{"formula": "Ba2Y2O5", "sg": "C2/m", "case": "-1.5% uniaxial strain along [100]", "xc": "r2SCAN", "calculated smallest direct gap [eV]": 3.431}
{"formula": "CdP2", "sg": "Pna21, no. 33", "xc": "r2SCANh", "calculated band gap [eV]": 2.14, "expt.": "CdP2 (phase not stated): band gap 2.02 eV"}
{"formula": "GeS2", "sg": "Ibam", "xc": "rVV10", "volume [Å³ per atom]": 25.9, "expt.": "GeS2 (I-42d): volume 22.88 Å³/atom (diffraction)"}
{"formula": "ordered Sc0.8Ga0.2N", "sg": "Immm, no. 71", "xc": "PET-OMAD-S (machine-learned potential)", "remark": "without LO-TO splitting", "top optical phonon [cm⁻¹]": 665}
{"formula": "TaRhRu", "sg": "P63/mmc, no. 194", "xc": "PET-OMat-S (machine-learned potential)", "bulk modulus [GPa]": 246}
{"formula": "Bi2SiO5", "sg": "Cmc21", "xc": "LDA", "calculated band gap [eV]": 2.70}
{"formula": "Ta6RuCo", "sg": "Pm-3, no. 200", "xc": "r2SCAN", "density [g/cm³]": 15.64, "mean distance to the nearest neighbour [Å]": 2.620, "lattice constant a [Å]": 5.095, "mean distance from the Ta site to its 14 nearest neighbours [Å]": 2.961}
{"formula": "GaIBr", "sg": "C2/m, no. 12", "xc": "r2SCAN+D3(BJ)", "energy of formation [eV per atom]": -0.90}